Simulation summary

When thiourea phase V (CH4N2S) is calculated with rVV10, the electron effective mass is 1.52 electron masses. Measurements on CaB2O4 (Pccn) find a volume of 10.35 Å³/atom (diffraction). When CaB2O4 (Cccm) is calculated with r2SCAN, the volume is 9.7 Å³ per atom. We ran PBEsol+D3(BJ) on C13H10P4O5 (C2) (remark: doubtful: it includes the strain energy of another functional's geometry) and found that its formation energy is -0.25 eV per atom. We ran HISS on Mg5Zn (Amm2) ((100)-plane biaxial strain: +3%, cell clamped out of plane) and found that its density of states within about 0.2 eV of the Fermi level is 0.316 states/eV per atom, its energy relative to the unstrained cell is 11.20 meV/atom and its mean in-plane stress, positive in tension is 2.566 GPa. As measured, Ba3MgTa2O9 (P-3m1) has a = 5.782, c = 7.067 Å (trigonal) and a density of 7.637 g/cm³ (hexagonal perovskite, ceramic, X-ray density). We ran HSE06 on 1:2 ordered perovskite Ba3MgTa2O9 and found that its lattice constant a is 5.773 Å, its lattice constant c is 7.094 Å, its density is 7.642 g/cm³, its mean distance to the nearest neighbour is 2.160 Å, its shortest distance from Ba to its first shell of neighbours is 2.874 Å and its longest distance from Ba to its first shell of neighbours is 2.911 Å. We ran PBEsol on NbCoNi2Si5 (Imm2) and found that its density of states within about 0.2 eV of the Fermi level is 0.332 states/eV per atom. We ran r2SCAN on Cr3WB4 (Pc) ((001)-plane biaxial strain: +2.4%) and found that its volume is 9.1 Å³ per atom. We ran HSE03 on WSnTe4 (Cm) and found that its computed band gap is 0.00 eV. When ordered K0.5Na0.5NbSe3 (Cmm2) is calculated with r2SCAN, the volume is 26.7 Å³ per atom. We ran PET-OMat-S (machine-learned potential) on Hf4Co2NiPt (Pmm2) and found that its shear modulus (Hill average) is 39.76 GPa, its Young's modulus (Hill average) is 110.2 GPa, its Poisson's ratio (Hill average) is 0.385, its longitudinal speed of sound in a polycrystal is 3.981 km/s, its transverse speed of sound in a polycrystal is 1.720 km/s and its elastic Debye temperature is 226.0 K. When BaHgAsF (P4/nmm) (at 4.5 GPa) is calculated with HSE06, the volume is 21.7 Å³ per atom. We ran TM on Sr2ScFe3O9 (P-3m1) (on the lattice of Sr2LaFe3O9) and found that its magnetic moment is 0.68 μB per atom. We ran SevenNet-0 (machine-learned potential) on Eu2SiN2O2 (P-3m1) and found that its volume is 16.6 Å³ per atom. We ran PET-MAD-S 1.6 (machine-learned potential) on Al6P3AsSb2 (P3m1) and found that its shear modulus (Hill average) is 37.15 GPa, its Young's modulus (Hill average) is 93.88 GPa, its elastic constant C11 is 118.3 GPa, its elastic constant C12 is 41.23 GPa, its elastic constant C13 is 34.32 GPa and its elastic constant C33 is 139.9 GPa. We ran HSE06 on PtSn4S8Se2 (P3m1) and found that its computed band gap is 1.10 eV. When Pb5Se6 (C2/m) (lattice fixed to that of Sn5Se6) is calculated with r2SCAN, the mean distance to the nearest neighbour is 2.925 Å and the mean distance from the Pb site to its 6 nearest neighbours is 2.950 Å. We ran r2SCAN on CsTlRuF6 (F-43m) and found that its formation energy is -2.31 eV per atom. We ran HSE06 on Mg2Fe3In (R-3m) and found that its density of states within about 0.2 eV of the Fermi level is 0.410 states/eV per atom, its spin polarisation near the Fermi level is -24.85 % and its largest spin moment on one atom is 3.064 μB. When Na4SrAs2 (R-3m) is calculated with mBEEF, the volume is 25.2 Å³ per atom. In experiments on unstrained WS2 (3R, R3m), the smallest direct gap is 2.06 eV (77 K, A exciton transition energy, exciton binding not added). We ran M06-2X on rhombohedral WS2 (under uniaxial strain of +1.5% in the [1-100] direction) and found that its computed smallest direct gap is 4.150 eV. When MgVCl6 (R-3) is calculated with r2SCAN, the density is 2.741 g/cm³, the mean distance to the nearest neighbour is 2.341 Å, the lattice constant a is 6.061 Å, the lattice constant c is 16.45 Å and the mean distance from the Cl site to its 2 nearest neighbours is 2.411 Å. We ran PBEsol on V2CoIrSi2 (P-4m2) (under uniaxial strain of -2% in the [110] direction) and found that its volume is 14.1 Å³ per atom. We ran r2SCAN on Ni3Zn2Sn (P-3m1) (under +3.6% shear between [11-20] and [0001]) and found that its density of states within about 0.2 eV of the Fermi level is 0.489 states/eV per atom, its energy relative to the unstrained cell is 2.031 meV/atom and its shear stress is 1.362 GPa. When Ta2NbC3 (Cmmm) is calculated with PET-OMat-S (machine-learned potential), the transverse speed of sound in a polycrystal is 3.804 km/s and the elastic Debye temperature is 561.1 K. We ran PBEsol on La2PdHgSb2O2 (P-4m2) and found that its volume is 21.4 Å³ per atom. When HfMoS3Te (P3m1) is calculated with rev-vdW-DF2, the formation energy is -0.90 eV per atom. When Y3Cu2Au (P4/mmm) is calculated with PBEsol, the volume is 20.9 Å³ per atom. We ran PET-OMat-S (machine-learned potential) on CrAs2 (C2/m) and found that its volume is 15.4 Å³ per atom. We ran PBEsol on YbGa2P2 (P-3m1) (remark: without LO-TO splitting) and found that its highest zone-center phonon is 317 cm⁻¹. We ran LDA on CrSi (P213) and found that its density of states within about 0.2 eV of the Fermi level is 1.054 states/eV per atom. When In3Au2P5 (P4/mmm) (lattice fixed to that of In3Ga2P5) is calculated with r2SCAN, the mean distance to the nearest neighbour is 2.477 Å and the mean distance from the Au site to its 5 nearest neighbours is 2.590 Å. When C30H12O4 (P-1) is measured, the volume is 9.64 Å³/atom (100 K, diffraction). We ran PET-MAD-S 1.6+D3(BJ) (machine-learned potential) on C30H12O4 (P-1) (remark: doubtful: the cell isn't fully relaxed) and found that its volume is 9.7 Å³ per atom.